First-principles data

With PET-OMAD-S (machine-learned potential), we obtain for PtCuPSe₂ (Cmc2₁) (remark: without LO-TO splitting) an ω_max(Γ) of 392 1/cm.
Calculations on K₂PtS₂ (Immm) (ε_biax = +1% in the (010) plane) with r2SCAN (remark: without LO-TO splitting) yield an ω_max(Γ) of 349 1/cm.
With r2SCAN, we obtain for K2Ti2O5 (C2/m) a calculated band gap of 3.80 eV.
Calculations on IrSnSe₄ (C2/m) (ε_biax = -0.8% in the (100) plane) with optB86b-vdW yield a density of states within about 0.2 eV of the Fermi energy of 0.654 states/eV per atom.
Calculations on Pt₅Ge (P1̄) with PBEsol yield a volume per atom of 15.1 Å^3/atom.
With PBEsol, we obtain for CdO (Fm-3m) (-2.25% biaxial strain in the (110) plane) a density of states within about 0.2 eV of the Fermi energy of 0.175 states/eV per atom, a mean Fermi velocity ⟨vF⟩ of 2.323 10⁵ m/s, a ΔE vs. the undeformed cell of 8.330 meV per atom and an average of the two in-plane principal stresses (tension taken as positive) of -4.631 GPa.
Calculations on ordered K₀.₅Na₀.₅PbBr₃ (R3) (+0.8% strain applied along the [11̄00] axis) with PBEsol yield a ΔE vs. the undeformed cell of 0.085 meV per atom and a uniaxial stress (tension positive) of 0.098 GPa.
Calculations on cubic BAs (F4̄3m) (ε_biax = +2% in the (110) plane) with HSE06 yield a volume per atom of 14.0 Å^3/atom. Experimentally, unstrained BAs (F-43m) has a volume of 13.63 Å³/atom (diffraction).